Computed values

Within r2SCAN+D3(BJ), ordered GaSe₀.₅S₀.₅ in R3m, #160 is found to have a cell length a of 3.667 Å and a c-axis lattice parameter of 23.65 Å.
Within r²SCAN, a Bi substitutional on Sn in černýite (CCdTS) (1 in 4) is found to have a cell length a of 5.608 Å, a c-axis lattice parameter of 10.96 Å, a mean dopant–neighbour distance over the 4 closest atoms of 2.638 Å and a change in cell volume per atom of 1.592 %.
A S substitutional on O in Ba₂OTe in P4/nmm, #129 (1 in 8) was studied in r²SCAN, where its cell length a equals 5.123 Å, its c-axis lattice parameter equals 10.19 Å, its mean dopant–neighbour distance over the 5 closest atoms equals 2.933 Å and its change in cell volume per atom equals 3.422 %.
In the lab, Mn2YSi2 (I4/mmm) shows a = 3.929, c = 10.417 Å (powder X-ray diffraction). Mn₂YSi₂ in I4/mmm, #139 was studied in PBEsol, where its cell length a equals 3.844 Å and its c-axis lattice parameter equals 10.23 Å.
Within r²SCAN, a Sn substitutional on Mg in MoMgN₂ in P6₃/mmc, #194 (1 in 8) is found to have a cell length a of 2.927 Å, a c-axis lattice parameter of 10.74 Å, a mean dopant–neighbour distance over the 6 closest atoms of 2.258 Å and a change in cell volume per atom of 3.290 %.
An In substitutional on Ga (2-fold site) in Ga₄NiSc in P2₁/m, #11 (1 in 16) was studied in r²SCAN, where its cell length a equals 3.980 Å, its lattice parameter b equals 6.578 Å, its c-axis lattice parameter equals 7.631 Å, its average distance from the impurity site to its closest neighbour equals 2.495 Å and its change in cell volume per atom equals 1.966 %.
A Se substitutional on P in YLaP₂ in R3̄m, #166 (12.5% Se) was studied in r²SCAN, where its cell length a equals 4.156 Å, its c-axis lattice parameter equals 20.38 Å, its mean dopant–neighbour distance over the 6 closest atoms equals 2.997 Å and its change in cell volume per atom equals 0.119 %.
Ni₃PtFe in Cm, #8 was studied in PBEsol, where its cell length a equals 4.472 Å, its lattice parameter b equals 2.584 Å, its c-axis lattice parameter equals 10.32 Å, its density equals 12.01 g/cc, its mean nearest-neighbour distance equals 2.472 Å and its mean interatomic distance between nickel and its 12 nearest neighbouring atoms equals 2.534 Å.
Within HSE06, ordered Mg₀.₂₅Cd₀.₅Zn₀.₂₅Se in P3m1, #156 is found to have a cell length a of 4.232 Å, a c-axis lattice parameter of 13.86 Å, a density of 4.869 g/cc, a mean nearest-neighbour distance of 2.567 Å and a minimum interatomic distance of 2.470 Å.
Ga7P5As2 in Imm2 was studied in r²SCAN, where its cell length a equals 3.897 Å, its lattice parameter b equals 27.30 Å and its c-axis lattice parameter equals 5.509 Å.
Al₃Rh₂Ni in P3̄m1, #164 was studied in r²SCAN, where its cell length a equals 4.167 Å and its c-axis lattice parameter equals 5.118 Å.
Within r²SCAN, a B substitutional on O in La₅Si₃O in P6₃/mcm, #193 (1 in 4) is found to have a cell length a of 8.936 Å, a c-axis lattice parameter of 6.890 Å, a mean dopant–neighbour distance over the 6 closest atoms of 2.729 Å and a change in cell volume per atom of 2.230 %.
Within r²SCAN, InAgZr₆ in Pm3̄, #200 is found to have a cell length a of 5.588 Å.
Within r²SCAN, ZrV₂MgO₆ in R3, #146 is found to have a cell length a of 5.172 Å and a c-axis lattice parameter of 13.91 Å.
A Ge substitutional on Sn in cubic antiperovskite SnSr₃O (1 in 7) was studied in r²SCAN, where its cell length a equals 5.132 Å, its mean dopant–neighbour distance over the 12 closest atoms equals 3.600 Å and its change in cell volume per atom equals -0.812 %.
O substituting for F (2-fold site) in AgBF5 in P4/n (10% O) was studied in r²SCAN, where its cell length a equals 6.653 Å, its c-axis lattice parameter equals 3.929 Å, its mean dopant–neighbour distance over the 2 closest atoms equals 1.964 Å and its change in cell volume per atom equals -1.721 %.